C5H8LiNO4 (P212121): theory against experiment

Volume: expt.: 8.83 Å³/atom (299 K, diffraction) | calculated: r2SCAN+rVV10 8.34 Å³/atom